## Hf4TiVN4 in Cm
HSE results
atomic volume: 13 Å³ per atom

## potassium chromium disulfide in P-3m1
GGA-PBEsol results
atomic volume: 20 Å³ per atom
measured: KCrS2 (R-3m): volume = 19.99 Å³/atom (diffraction)

## BiSb2Te4 in R-3m, two-dimensional (2D) nanosheet, 1 layer thick
r2SCAN+D3(BJ) results
remark: doubtful
near-Fermi-level density of states (DOS, window half-width ≈ 0.2 eV): 0.538 states/eV per atom

## VGa2 in Fddd
r²SCAN results
atomic volume: 17 Å³ per atom

## MgScPtCu in F-43m, neutral Cu vacancy defect, cell size N_atoms = 32
r²SCAN results
mean radial displacement of the defect's first coordination shell (positive outward): -0.032 Å
max. displacement of host atoms: 0.071 Å

## CoAlSi in F-43m, Ga substituting for Co, 1 out of 8
PBEsol+DMFT results
largest long-lived d-shell local moment in the paramagnetic state: 0.095 Bohr magnetons
highest instantaneous on-site magnetic moment of the d electrons: 1.287 Bohr magnetons

## YPdBi2(100) surface in P4/nmm, film thickness 9.2 Å
r²SCAN results
remark: doubtful
near-Fermi-level density of states (DOS, window half-width ≈ 0.2 eV): 0.481 states/eV per atom

## InGa4As2Sb3(100) surface in I-4m2, film thickness 4.3 Å
r²SCAN results
EA: 4.0 eV